Computed values

We ran DFT-r2SCAN on Y2CoNi4Si3 [P-4m2, No. 115] (uniaxial strain ∥ [100]: +1%) and found that its lattice constant c is 9.444 Å, its density is 6.249 g/cm³, its mean distance to the nearest neighbour is 2.449 Å, its shortest distance from Y to its first shell of neighbours is 3.021 Å, its longest distance from Y to its first shell of neighbours is 3.100 Å and its mean transverse strain is -0.267 %.
In the lab, unstrained MgCN2 (R-3m) shows a = 3.273, c = 14.128 Å (powder X-ray diffraction). When MgCN2 [R-3m, No. 166] (-0.5% biaxial strain parallel to (11-20)) is calculated with DFT-HSE06, the lattice constant c is 14.02 Å, the density is 2.463 g/cm³, the mean distance to the nearest neighbour is 1.461 Å, the shortest distance from Mg to its first shell of neighbours is 2.189 Å, the longest distance from Mg to its first shell of neighbours is 2.199 Å and the strain normal to the (11-20) plane is 0.353 %.
We ran HSE06+D3 on C14H12F4Br2N2 [P2_1/c, No. 14] (remark: doubtful: two programs disagree under rVV10) and found that its lattice constant c is 13.38 Å and its β of the conventional cell is 104.2 °.
When Sr2AgAuBi2 [P-4m2, No. 115] (uniaxial strain ∥ [100]: +1%) is calculated with DFT-r2SCAN, the lattice constant c is 7.137 Å, the density is 8.135 g/cm³, the mean distance to the nearest neighbour is 3.074 Å, the shortest distance from Sr to its first shell of neighbours is 3.073 Å, the longest distance from Sr to its first shell of neighbours is 3.125 Å and the mean transverse strain is -0.324 %.